DFT results

Q: What does RPBE give for a Ga3 Pt1 Y2(20-1) slab [#8]?
A: The ΔE_H (RPBE) is -0.33 eV.

Task: estimate the r2SCAN+D4 result for BiGeTe3 [R-3].
Answer: formation energy -0.20 eV/atom

Task: estimate the r2SCAN+rVV10 result for SrHfO3 [Pnma].
Answer: net spin moment 0.00 μ_B/atom

Q: What does HSEsol give for cubic GeTe?
A: The net spin moment is 0.00 μ_B/atom.

Q: What does r2SCAN give for Al2 B6 Sc1 [#191]?
A: The modulus of rigidity (G) is 109 GPa and the Young's modulus E is 277 GPa.

Task: estimate the r2SCAN result for Sr2CuO2Cl [R-3m].
Answer: atomic volume 21.3 Å³/atom
In experiments on Sr2CuO2Cl (P3121), the volume is 21.34 Å³/atom (diffraction).

Q: What does r2SCAN+rVV10 give for YbIn2 [P63/mmc]?
A: The atomic volume is 25.6 Å³/atom.

Task: estimate the r2SCAN result for Pd3 Y1 Zn2 [#194].
Answer: ρ_calc 8.84 g/cm³, E_compound − E_competing phases 14 meV atom⁻¹, cohesive energy 3.96 eV/atom and Fermi-level density of states 0.45 per eV per atom

Task: estimate the r2SCAN result for the (111) surface of Zr2Zn3Al [Pmm2].
Answer: non-dissociative NH3 adsorption energy with the r2SCAN functional -1.27 eV

Task: estimate the r2SCAN result for the (11-22) surface of CaAcIn [P63/mmc].
Answer: work function 2.71 eV

Task: estimate the r2SCAN result for Mg1 Pt5 [#65].
Answer: atomic volume 15.2 Å³/atom

Task: estimate the r2SCAN+rVV10 result for Ag5 Mg2 Sn1 [#55].
Answer: net spin moment 0.00 μ_B/atom

Q: What does r2SCAN give for a La3 Pt2 Zn3(041) slab [#63]?
A: The specific surface energy is 0.91 J/m^2.

Task: estimate the HSE06 result for Rb2 Sn2 Te3 [#15].
Answer: calculated min. direct gap 1.07 eV and calculated fundamental gap including spin–orbit effects 0.99 eV

Q: What does HSE06 give for Ag1 Cd1 Ga1 Te3 [#8]?
A: The calculated bandgap is 0.70 eV.

Q: What does r2SCAN give for Fe8 Mn1 [#148]?
A: The formation energy is 0.05 eV/atom.

Task: estimate the the study of adsorption in HSE06+D4 (starting from r2SCAN's structures) result for a Mg1 O2 Zn1(11-20) slab [#156] (remark: at this coverage).
Answer: energy of adsorption of hydrogen from D4-corrected HSE06 0.715 eV

Q: What does the study of doping limits (r2SCAN+rVV10, against HSE06's band edges) give for MgInPSe [R3m]?
A: The upper limit of the Fermi level under n-type doping, measured down from the CBM is -0.33 eV and the p-type doping limit above the VBM is 0.34 eV.

Task: estimate the r2SCAN+U result for F24 Hg1 Mn15 O4 [#8].
Answer: maximum magnetic moment on an individual atom 4.24 μB, magnetization 0.00 T and magnetic energy difference ΔE = E_other − EFM (lowest-energy other order) -22.4 meV per magnetic atom

Q: What does DD-r2SCANH with spin-orbit coupling give for CdAl4As4Se [R3m]?
A: The Eg^dir − Eg (DD-r2SCANH) is 0.17 eV.

Q: What does r2SCAN+U+rVV10 give for a CrVO4-type VPO4(112) slab?
A: The ionisation energy is 6.34 eV.

Q: What does r2SCAN give for Ho2Rh3In [R-3m]?
A: The formation energy is -0.78 eV/atom.

Task: estimate the HSE06 result for B2 Cu2 S3 Se1 [#5].
Answer: calculated min. direct gap 2.54 eV

Task: estimate the r2SCAN+rVV10 result for a dhcp La(20-21) slab [#194].
Answer: work function 3.14 eV
Experimentally, La (α, hexagonal, P63/mmc) has a work function of 3.5 eV.